{"formula": "lead tin selenide Pb4SnSe5", "sg": "I4/mmm", "xc": "PBEsol", "lattice constant a [Å]": 4.293, "lattice constant c [Å]": 30.36, "density [g/cm³]": 7.968, "mean distance to the nearest neighbour [Å]": 3.015}
{"formula": "orthorhombic N5Ta3", "xc": "LDA", "theoretical smallest direct gap [eV]": 1.362}
{"formula": "hexagonal K3Sb", "xc": "PBE+D3(BJ)", "volume [Å³/atom]": 42.1, "experiment": "volume = 42.02 Å³/atom (diffraction)"}
{"formula": "S3Sb2Sc2Te3", "sg": "Cm", "xc": "PET-OMat-S+D3(BJ) (machine-learned potential)", "bulk modulus [GPa]": 34}